Calculated properties

Formula  Symmetry  Case  Functional  Remark  Result  measured
Cu$_6$AlGe (copper aluminum germanide)  Pmm2  -  PBE+D3  -  near-Fermi-level density of states (DOS, window half-width ≈ 0.2 eV) 0.268 states/eV per atom  -
cubic perovskite PbVO$_3$  -  -  r²SCAN+rVV10  doubtful  net magnetic moment μ 0.2 μB/atom  -
Pb$_2$SeTe  Pmc2$_1$  ε$_{biax}$ = +1.5% in the (100) plane  DFT-PBEsol  -  mean atomic volume 32 A^3/atom  -
AlCdInO$_4$ (aluminum cadmium indium oxide)  R3m  at 7.5 GPa  DFT-PBEsol  -  conduction-band effective mass 0.24 mₑ  -
Heusler LiNi$_2$Sn  -  ε$_{biax}$ = +1% in the (110) plane  DFT-PBE  -  mean atomic volume 14 A^3/atom  unstrained LiNi2Sn (Fm-3m): volume = 13.25 Å³/atom (diffraction)
La$_2$PbSnO$_6$ (lanthanum lead tin oxide)  R-3  -  DFT-PBEsol  -  conduction-band effective mass 0.96 mₑ  -
YInGa4N6  Cm  +2.4% biaxial strain in the (010) plane  DFT-PBE  -  mean atomic volume 14 A^3/atom  -
ilmenite TiFeO$_3$  R-3  +2% strain along [0001], no Poisson relaxation  DFT-PBEsol  -  calculated energy gap 0.0 eV  -
MgPtO$_2$ (magnesium platinum oxide)  R-3m  +3% strain along [11-20], no Poisson relaxation  SevenNet-0 (machine-learned potential)  -  elastic strain energy 2.903 meV atom⁻¹; tension-positive uniaxial stress 2.537 GPa  -
Sn2NO  R-3m  -  SevenNet-0 (machine-learned potential)  without LO-TO splitting  maximum zone-center phonon frequency (no LO-TO splitting) 216 cm^-1  -
BeSeO$_4$  I-4  same cell size and shape as BeSO$_4$  DFT-PBEsol  doubtful  mean distance between the selenium site and the 4 closest atoms 1.658 angstrom  -
MgCd3S2Se2  Amm2  +2.4% biaxial strain in the (010) plane  PBE+D3(BJ)  -  conduction-band effective mass 0.12 mₑ  -
ScGaIn$_2$O$_6$ (scandium gallium indium oxide)  R3  -  DFT-PBEsol  -  conduction-band effective mass 0.28 mₑ  -
SnGe (tin germanide)  P6$_3$mc  -  PET-OMat-S (machine-learned potential)  -  G$_{VRH}$ 26.82 GPa; Young's modulus (Voigt–Reuss–Hill average) 67.04 GPa; relative total energy (C2/m phase taken as zero) -102.8 meV atom⁻¹  -
MoP$_2$ (molybdenum phosphide)  C2/m  uniaxial strain ε = +1% along [010]  MACE-MPA-0 (machine-learned potential)  -  mean atomic volume 15 A^3/atom  -
NbMoS4  P-6m2  -  DFT (LDA)  -  formation energy -1.3 eV per atom  -
MgLuIn3Tl3  P-4m2  -  DFT-r2SCAN  -  calculated energy gap 0.0 eV  -
SbAs  P2$_1$/m  -  DFT (LDA)  doubtful: it includes the strain energy of another functional's geometry  energy relative to the R3m ordering 74.75 meV atom⁻¹  -
ZrMo$_2$O$_8$ (zirconium molybdenum oxide)  P-3m1  ε$_{biax}$ = +1.5% in the (0001) plane  PBE+D3(BJ)  -  lowest zone-centre optic mode frequency (negative when imaginary) 47.47 cm^-1; ⟨ε$_∞$⟩ 4.127; polarization-averaged long-wavelength refractive index 2.031; birefringence (n$_e$ − n$_o$) -0.214  -
t-ZrO$_2$  -  uniaxial strain ε = +2.4% along [001]  RPBE  -  calculated energy gap 4.0 eV  unstrained ZrO2 (tetragonal, P42/nmc): band gap = 5.8 eV
intermetallic TiRuIrAl  P4mm  -  PET-OMat-S+D3(BJ) (machine-learned potential)  -  lowest zone-centre optic mode frequency (negative when imaginary) 146.9 cm^-1  -
Y$_2$InGaO$_6$ (yttrium indium gallium oxide)  P-6m2  at 3 GPa  HSE06@PBE  -  calculated energy gap 3.8 eV  -
intermetallic Ti$_4$CoNi  F-43m  -  DFT-PBE  -  a-axis length 11.25 angstrom  -
HfTiO$_4$ (hafnium titanium oxide)  I-4m2  -  DFT-PBE  -  formation energy -3.3 eV per atom  HfTiO4 (orthorhombic alpha-PbO2 type, disordered, Pbcn): formation enthalpy = -2034 kJ/mol (powder, 298 K, oxide-melt solution calorimetry with tabulated oxide enthalpies)
SnSi$_7$ (tin silicide)  P-43m  -  DFT-PBE  -  mean atomic volume 22 A^3/atom  -
Ga$_2$SbB$_3$N$_6$  P3m1  same cell size and shape as Ga$_2$AlB$_3$N$_6$  DFT-PBE  -  calculated lowest direct bandgap 0.871 eV  -
PtGeSb2Te5  P3m1  +1.5% biaxial strain in the (0001) plane, other dimensions held  rev-vdW-DF2  -  near-Fermi-level density of states (DOS, window half-width ≈ 0.2 eV) 0.708 states/eV per atom; elastic strain energy 4.406 meV atom⁻¹; mean in-plane stress σ$_∥$ (positive = tensile) 1.553 GPa  -
Ca$_2$SnGeF$_8$  P4mm  same cell size and shape as Sr$_2$SnGeF$_8$  r²SCAN+rVV10  doubtful  hole conductivity effective mass (directional harmonic mean) 3.907 mₑ  -
quartz (SiO$_2$)  P3$_2$21  ε$_{biax}$ = -0.5% in the (0001) plane  LAK  doubtful  hole conductivity effective mass (directional harmonic mean) 3.273 mₑ  -
2H-CuGaO$_2$  -  -  MACE-MPA-0 (machine-learned potential)  -  mean atomic volume 11 A^3/atom  CuGaO2 (R-3m): volume = 11.32 Å³/atom (diffraction)
SnSSe  R3m  uniaxial strain ε = +1.6% along [1-100]  SevenNet-0 (machine-learned potential)  -  elastic strain energy 0.775 meV atom⁻¹; tension-positive uniaxial stress 0.582 GPa  -
YI$_3$ (yttrium iodide)  -  two-dimensional structure  DFT-PBE  -  electron affinity (EA) 3.5 eV  -